Calculated properties

silver sesquioxide (Fdd2)
functional: DFT-r2SCAN
V/N: 13 Å3/atom
experimental value: volume = 12.36 Å³/atom (diffraction)